DFT results

1. Ba₂CeO₄ in Pbam: HSE06 calculated band-gap energy 4.11 eV
2. DyAsTe in Pnma: HSE06 (remark: 4f levels left out) calculated band-gap energy 0.53 eV
3. Ta3MoS8 in Cm: r2SCAN+rVV10 calculated band-gap energy 0.00 eV
4. TiNb₃O₆ in R3̄: HSE06 calculated band-gap energy 1.36 eV
5. Sc2TeS2 in Immm: HSE06 calculated band-gap energy 1.55 eV
6. Lu16Bi15IrO48 in R3: r²SCAN calculated band-gap energy 2.25 eV
7. CaAgBi in P6₃mc: HSE06 with spin-orbit coupling calculated band-gap energy 0.00 eV
8. Hf₃PtN in Cmcm: HSE06 calculated band-gap energy 0.00 eV
9. Ag16Hg7TiSn8Se32 in Cm: r2SCAN+rVV10 calculated band-gap energy 0.17 eV
10. Bi4Sb2Se3 in P-3m1: HSE06 calculated band-gap energy 0.66 eV
11. Li₅NbO₅ in C2/m: HSE06 calculated band-gap energy 4.63 eV
12. Tl3SbS3 in R3m: HSE06 calculated band-gap energy 1.94 eV [measured: band gap 1.78 eV (optical spectroscopy)]
13. GdTiSbO₆ in P312: HSE06 calculated band-gap energy 4.62 eV
14. Rb₂TeCl₄ in I4/mmm: evGW0 calculated band-gap energy 4.88 eV
15. LiSiBO₄ in I4̄: r2SCAN+rVV10 calculated band-gap energy 7.39 eV
16. Ga₄AsP₃ in P4̄3m: DD-r2SCANH with spin-orbit coupling calculated band-gap energy 1.99 eV [measured: GaP0.75As0.25 (alloy, F-43m): band gap 2.12 eV (300 K, indirect, single-crystal epitaxial film, optical measurement)]
17. rhombohedral LaWN₃: an optimally tuned hybrid with spin-orbit coupling calculated band-gap energy 1.69 eV [measured: band gap 1.2 eV (powder)]
18. LiBC in P6₃/mmc: HSE06 calculated band-gap energy 1.60 eV
19. InGa₇O₁₂ in P1̄: DD-r2SCANH with spin-orbit coupling calculated band-gap energy 5.21 eV
20. TiGeTe6 in C2/m: r2SCAN+rVV10 calculated band-gap energy 0.38 eV
21. YCoO₃ in Pnma: r2SCAN+rVV10 calculated band-gap energy 1.02 eV
22. MgHg₂ZnTe₄ in I4̄2m: r2SCAN+rVV10 calculated band-gap energy 0.80 eV
23. Mg₄AuIn₂ in I4/mmm: r2SCAN+rVV10 calculated band-gap energy 0.00 eV
24. Bi8CoSi7O28 in P1: r²SCAN calculated band-gap energy 0.89 eV
25. BaMo₆O₁₀ in Pnma: r2SCAN+U calculated band-gap energy 1.16 eV
26. Cs₃Bi₂Cl₆F₃ in P3̄m1: HSE06 calculated band-gap energy 4.48 eV
27. Sc₂InN in P6₃/mmc: HSE06 calculated band-gap energy 0.00 eV
28. CsCu₃O₂ in P3̄m1: HSE06 calculated band-gap energy 2.89 eV
29. Ta4GaC3 in P63/mmc: r²SCAN calculated band-gap energy 0.00 eV
30. Gd₂Te₅ in Cmcm: HSE06 calculated band-gap energy 0.00 eV
31. Ca₂IrO₅ in Pnma: r2SCAN+rVV10 calculated band-gap energy 0.66 eV
32. MnIn₂₄Si₂₃O₇₂ in P312: HSE06 calculated band-gap energy 3.95 eV